First-principles data

formula; space group; system; measured; theory; computed smallest valence-to-conduction band gap at the same k-point [eV]
rhombohedral ordered Cd₀.₅Zn₀.₅Se; R3m, #160; +2% biaxial strain in (0001), no Poisson relaxation; unstrained Cd0.5Zn0.5Se (alloy, F-43m): band gap = 2.1 eV (experimental value quoted from Adachi's 2009 compilation); PBEsol+D3; 0.524
Na2AlGaSe4; I-42m; -; -; HSE; 3.268